First-principles data

1. HoRh3C [Pm-3m]: r2SCAN meta-GGA V/N 14.2 Å³/atom
2. cubic PtTl2 [Fm-3m]: r²SCAN+rVV10 V/N 24.0 Å³/atom; vs experiment: PtTl2 (I4/mcm): volume 21.58 Å³/atom (diffraction)